* Na2CdOF2 in P4/nmm: G₀W₀@HSE06 least direct gap by G0W0 from HSE06 4.63 eV, excess of the least direct gap over the band gap by G0W0 from HSE06 1.77 eV
* CaPtW3O12 in R-3, #148, start: HSE06: G₀W₀@HSE06 least direct gap by G0W0 from HSE06 5.11 eV, excess of the least direct gap over the band gap by G0W0 from HSE06 0.11 eV
* ordered Cd0.5Zn0.5Te in P-4m2, #115: G₀W₀@HSE06 least direct gap by G0W0 from HSE06 2.23 eV, excess of the least direct gap over the band gap by G0W0 from HSE06 0.00 eV
* B2 caesium auride, start: HSE06: G₀W₀@HSE06 least direct gap by G0W0 from HSE06 3.03 eV, excess of the least direct gap over the band gap by G0W0 from HSE06 0.68 eV
* Ga2Te5 in I4/m: G₀W₀@HSE06 least direct gap by G0W0 from HSE06 1.76 eV, excess of the least direct gap over the band gap by G0W0 from HSE06 0.03 eV [lab value: Ga2Te5 (I4/m): smallest direct gap 1.36 eV (film, optical absorption corrected for scattering)]
* TlAgF4 in P21/c: G₀W₀@HSE06 least direct gap by G0W0 from HSE06 2.68 eV, excess of the least direct gap over the band gap by G0W0 from HSE06 0.00 eV
* BePdW2O8 in P4_2/m, #84, start: HSE06: G₀W₀@HSE06 least direct gap by G0W0 from HSE06 5.07 eV, excess of the least direct gap over the band gap by G0W0 from HSE06 0.00 eV
* CdBr2Cl3 in P-1, #2, start: HSE06: G₀W₀@HSE06 least direct gap by G0W0 from HSE06 4.44 eV, excess of the least direct gap over the band gap by G0W0 from HSE06 0.00 eV
* B3NO6 in C2, #5, start: HSE06: G₀W₀@HSE06 least direct gap by G0W0 from HSE06 6.70 eV, excess of the least direct gap over the band gap by G0W0 from HSE06 0.00 eV
* NaYbScS3 in C2/m, #12, start: HSE06: G₀W₀@HSE06 least direct gap by G0W0 from HSE06 0.39 eV, excess of the least direct gap over the band gap by G0W0 from HSE06 0.02 eV
* tetragonal arsenic anhydride, start: HSE06: G₀W₀@HSE06 least direct gap by G0W0 from HSE06 5.14 eV, excess of the least direct gap over the band gap by G0W0 from HSE06 0.00 eV
* As4TeO13 in Imma, #74, start: HSE06: G₀W₀@HSE06 least direct gap by G0W0 from HSE06 4.46 eV, excess of the least direct gap over the band gap by G0W0 from HSE06 0.31 eV